Simulation summary

Task: estimate the DFT (PBEsol) result for Cu<sub>4</sub>S<sub>4</sub>SeSi<sub>2</sub>Te (Cm).
Answer: atomic volume 18.9 A^3/atom

Task: estimate the HSE06 hybrid DFT result for InYZr (I4mm).
Answer: E<sub>form</sub> -0.31 eV atom⁻¹

Q: What does r2SCAN meta-GGA give for GaAl2N3 (I-4m2) (at 1.5 GPa)?
A: The volume change is -0.730 %.

As measured, unstrained AlPt (P213) has a band gap of 0 eV (a metal, no gap).
Task: estimate the HSE06 hybrid DFT result for AlPt (Pm-3m) (same cell size and shape as PtCu).
Answer: calculated E<sub>gap</sub> 0.00 eV

Task: estimate the HSE06 hybrid DFT result for CaO<sub>5</sub>Sn<sub>2</sub> (Cmcm).
Answer: crystallographic density D<sub>x</sub> 5.234 g/cm3, average nearest-neighbor distance 2.051 Å, unit-cell edge length a 3.932 Å, unit-cell edge length b 10.76 Å, c lattice constant 10.72 Å and average distance from the Ca site to its 6 nearest neighbors 2.311 Å

Q: What does r2SCAN meta-GGA give for Cs<sub>2</sub>H<sub>5</sub>KOZr (I4mm)?
A: The electron effective mass is 0.87 m_e.

Q: What does vdW-DF2 give for Cd<sub>2</sub>Hg<sub>2</sub>Se<sub>5</sub>Zn (Cm)?
A: The calculated E<sub>gap</sub> is 0.00 eV.

Q: What does HSE06 hybrid DFT give for Ge4AsP3 (I4mm)?
A: The calculated E<sub>gap</sub> is 0.00 eV.

Q: What does optB88-vdW give for Cs₂ThBr₃Cl₂I (Fmm2) (remark: doubtful: it includes the strain energy of another functional's geometry)?
A: The E<sub>form</sub> is -2.21 eV atom⁻¹.

Q: What does HSE06 hybrid DFT give for AlFe<sub>2</sub>V (Cmmm)?
A: The atomic volume is 11.3 A^3/atom.

Task: estimate the PBEsol+DMFT result for Pb4ZnCuO6 (C2/m).
Answer: largest persistent d-electron local moment in the paramagnet 0.765 μ_B and highest instantaneous on-site magnetic moment of the d electrons 0.919 μ_B

Task: estimate the HISS+SOC result for SnPb2Se3 (P-3m1).
Answer: atomic volume 28.2 A^3/atom